When rocksalt-phase Al$_{0.67}$Sc$_{0.33}$N, O on 6.25% of anion sites, compensating cation vacancies on 2.08% of cation sites (stress-free, one quasi-random Al31Sc16N45O3 cell) is calculated with LDA (remark: not checked against measurements), the a-axis length is 4.175 Å. When Sn-doped rutile TiO$_{2}$ (1 Sn replacing Ti in 8 formula units) ((110) film at -2% biaxial strain, space group C2/m, the ideal rutile cell's axes a ≤ b) is calculated with PBEsol (remark: not checked against measurements), the unit-cell dimension a is 4.613 Å, the b is 4.613 Å, the c-axis length is 2.914 Å, the volume per f.u. is 30.99 Å3 and the maximum deviation of the cell angles from 90° is 1.8 °. We ran RPBE on titanium monosulfide (TiS) in P$\bar{6}$m2, no. 187 and found that its unit cell dimension a is 3.296 Å and its c-axis length is 3.242 Å. When TiS (P-6m2) is measured, a = 3.287, c = 3.21 Å (powder). We ran PBEsol on Te-doped rutile TiO$_{2}$ (1 Te replacing Ti in 8 formula units) (stress-free, space group Cm, the ideal rutile cell's axes a ≤ b) (remark: not checked against measurements) and found that its unit-cell dimension a is 4.647 Å, its b is 4.647 Å, its c-axis length is 2.997 Å, its volume per f.u. is 32.36 Å3 and its maximum deviation of the cell angles from 90° is 0.8 °. We ran r2SCAN+rVV10 on Gd-doped layered hexagonal Al$_{0.83}$Sc$_{0.17}$N (8.33% of cation sites, layers held flat) (stress-free, one quasi-random Al36Sc8Gd4N48 cell) (remark: not checked against measurements) and found that its a-axis length is 3.420 Å and its unit-cell parameter c is 4.338 Å. We ran r2SCAN on rock-salt yttrium monoselenide (remark: the lattice has imaginary phonons at 295 K in one or more functionals) and found that its unit cell dimension a is 5.760 Å. When it is measured, a = 5.75 Å (diffraction). When Y-doped layered hexagonal AlN (4.17% of cation sites, layers held flat) (stress-free, one quasi-random Al46Y2N48 cell) is calculated with r2SCAN+rVV10 (remark: not checked against measurements), the a-axis length is 3.319 Å and the unit-cell parameter c is 4.189 Å. When polar orthorhombic (Pca21) HfO$_{2}$ with Be on 3.12% of the cation sites and compensating vacancies on 1.56% of the O sites ((001) film at 0% biaxial strain, one quasi-random Hf31BeO63 cell) is calculated with r2SCAN+rVV10 (remark: not checked against measurements), the a-axis length is 5.232 Å, the lattice parameter b is 5.032 Å and the unit-cell parameter c is 5.033 Å. We ran r2SCAN on sphalerite-structure GaN:(Sr,Zr) with 8.33 at.% Sr and 8.33 at.% Zr relative to all cations (stress-free, one quasi-random Ga40Sr4Zr4N48 cell) (remark: not checked against measurements) and found that its a-axis length is 4.620 Å. When Al-doped rocksalt Ga$_{0.75}$Sc$_{0.25}$N with 8.33% of the cation sites substituted (stress-free, one quasi-random Ga32Sc12Al4N48 cell) is calculated with PBEsol, the a-axis length is 4.279 Å. We ran LDA on Al/Mo co-substituted anatase TiO$_{2}$ with 2 Al and 1 Mo on the Ti sublattice per 8 f.u. (lowest arrangement found, stress-free, space group Cm, the ideal anatase cell's axes a ≤ b) (remark: not checked against measurements) and found that its unit-cell dimension a is 3.711 Å, its b is 3.723 Å, its c-axis length is 9.399 Å, its volume per f.u. is 32.46 Å3 and its maximum deviation of the cell angles from 90° is 0.1 °. When Mg-doped layered hexagonal ZnO (16.7% of cation sites, layers held flat) (clamped to the wurtzite phase's (0001) plane at -2% biaxial strain, one quasi-random Zn40Mg8O48 cell) is calculated with PBEsol (remark: not checked against measurements), the a-axis length is 3.172 Å and the unit-cell parameter c is 5.279 Å. We ran PBEsol on La-doped AlN in the planar-constrained layered hexagonal phase (8.33% overall cation substitution, dopants only in every other (0001) plane) (stress-free, Al44La4N48 cell) (remark: not checked against measurements) and found that its a-axis length is 3.414 Å and its unit-cell parameter c is 4.233 Å. When rutile-structured TiO$_{2}$ with Ti-site co-substitution of 2 Ga and 2 Ta per 8-f.u. supercell (lowest arrangement found, stress-free, space group Imm2, the ideal rutile cell's axes a ≤ b) is calculated with LDA (remark: not checked against measurements), the unit-cell dimension a is 4.591 Å, the b is 4.591 Å, the c-axis length is 2.958 Å, the volume per f.u. is 31.17 Å3 and the maximum deviation of the cell angles from 90° is 0.3 °. When wurtzite GaN with Mg on 4.17% of the cation sites and Hf on 4.17% of the cation sites (stress-free, one quasi-random Ga44Mg2Hf2N48 cell) is calculated with LDA (remark: not checked against measurements), the a-axis length is 3.176 Å and the unit-cell parameter c is 5.153 Å. We ran r2SCAN on polar orthorhombic (Pca21) HfO2 with La on 6.25% of the cation sites and compensating vacancies on 1.56% of the O sites ((111) film at -2% biaxial strain, one quasi-random Hf30La2O63 cell) (remark: not checked against measurements) and found that its a-axis length is 5.236 Å, its lattice parameter b is 5.031 Å and its unit-cell parameter c is 5.093 Å. When polar orthorhombic (Pca21) ZrO$_{2}$ with Ga on 6.25% of the cation sites and compensating vacancies on 1.56% of the O sites ((111) film at +1% biaxial strain, one quasi-random Zr30Ga2O63 cell) is calculated with PBEsol (remark: not checked against measurements), the a-axis length is 5.274 Å, the lattice parameter b is 5.053 Å and the unit-cell parameter c is 5.075 Å. We ran r2SCAN on Sc-doped rocksalt AlN with 27.1% of the cation sites substituted (stress-free, one quasi-random Al35Sc13N48 cell) and found that its a-axis length is 4.186 Å. We ran HSE06 on (Zn, Mo)-codoped w-GaN with Zn on 25% and Mo on 8.33% of cation sites (stress-free, one quasi-random Ga32Zn12Mo4N48 cell) (remark: not checked against measurements) and found that its a-axis length is 3.233 Å and its unit-cell parameter c is 5.230 Å. When rock salt-type GaN:Ca,Ta (33.3% Ca, 16.7% Ta, relative to all cations) (stress-free, one quasi-random Ga24Ca16Ta8N48 cell) is calculated with r2SCAN+rVV10 (remark: not checked against measurements), the a-axis length is 4.561 Å. When a rutile-based superlattice of TiO$_{2}$ and ZrO$_{2}$ layered parallel to the (001) plane (3 and 1 cation planes in turn, stress-free, space group Imma, the ideal rutile cell's axes a ≤ b) is calculated with LDA (remark: not checked against measurements), the unit-cell dimension a is 4.625 Å, the b is 4.625 Å, the c-axis length is 3.007 Å, the volume per f.u. is 32.16 Å3 and the maximum deviation of the cell angles from 90° is 1.2 °. When La3TlC in Pm-3m is calculated with r2SCAN, the unit cell dimension a is 5.247 Å. We ran PBEsol on polar orthorhombic (Pca21) ZrO2 with Y on 6.25% of the cation sites and compensating vacancies on 1.56% of the O sites ((001) film at +3% biaxial strain, one quasi-random Zr30Y2O63 cell) (remark: not checked against measurements) and found that its a-axis length is 5.423 Å, its lattice parameter b is 5.218 Å and its unit-cell parameter c is 5.012 Å. When planar-constrained hexagonal h-AlN with 4.17% of the cations replaced by Zn and 4.17% by Ti (stress-free, one quasi-random Al44Zn2Ti2N48 cell) is calculated with LDA (remark: not checked against measurements), the a-axis length is 3.287 Å and the unit-cell parameter c is 4.130 Å. When polar orthorhombic (Pca21) ZrO$_{2}$ with Y on 12.5% of the cation sites and Ta on 12.5% of the cation sites (stress-free, one quasi-random Zr24Y4Ta4O64 cell) is calculated with PBEsol (remark: not checked against measurements), the a-axis length is 5.264 Å, the lattice parameter b is 5.065 Å and the unit-cell parameter c is 5.089 Å. We ran PBEsol on the rutile phase of TiO$_{2}$ ((100) film at -3% biaxial strain, space group Pnnm, the ideal rutile cell's axes) (remark: not checked against measurements) and found that its unit-cell dimension a is 4.758 Å, its b is 4.455 Å, its c-axis length is 2.851 Å and its volume per f.u. is 30.22 Å3. When polar orthorhombic (Pca21) Hf$_{0.5}$Zr$_{0.5}$O$_{2}$ with La on 6.25% of the cation sites and Ta on 6.25% of the cation sites (stress-free, one quasi-random Hf14Zr14La2Ta2O64 cell) is calculated with PBEsol (remark: not checked against measurements), the a-axis length is 5.263 Å, the lattice parameter b is 5.072 Å and the unit-cell parameter c is 5.090 Å. We ran r2SCAN+rVV10 on rock salt-type AlN:Sr,Sn (4.17% Sr, 4.17% Sn, relative to all cations) (stress-free, one quasi-random Al44Sr2Sn2N48 cell) (remark: not checked against measurements) and found that its a-axis length is 4.127 Å. We ran r2SCAN on rock salt-type GaN:Mg,Zr (4.17% Mg, 4.17% Zr, relative to all cations) (stress-free, one quasi-random Ga44Mg2Zr2N48 cell) (remark: not checked against measurements) and found that its a-axis length is 4.246 Å. We ran PBEsol on polar orthorhombic (Pca21) Hf$_{0.5}$Zr$_{0.5}$O$_{2}$ with Ga on 3.12% of the cation sites and Ta on 3.12% of the cation sites (stress-free, one quasi-random Hf15Zr15GaTaO64 cell) (remark: not checked against measurements) and found that its a-axis length is 5.242 Å, its lattice parameter b is 5.022 Å and its unit-cell parameter c is 5.048 Å. When RP-phase Sr$_{3}$Ti$_{2}$O$_{7}$ ((001) film clamped to the lattice of SrVO3, space group Ccce, the ideal Ruddlesden-Popper cell's axes a ≤ b) is calculated with PBEsol (remark: not checked against measurements), the unit-cell dimension a is 3.811 Å, the b is 3.811 Å, the c-axis length is 20.561 Å, the volume per f.u. is 149.27 Å3 and the avg. ∠M–X–M (X = anion linking MX₆ octahedra) is 172.1 °. When bcc tungsten is calculated with PBEsol, the unit cell dimension a is 3.154 Å. In the lab, it shows a = 3.158 Å (bcc, 293 K).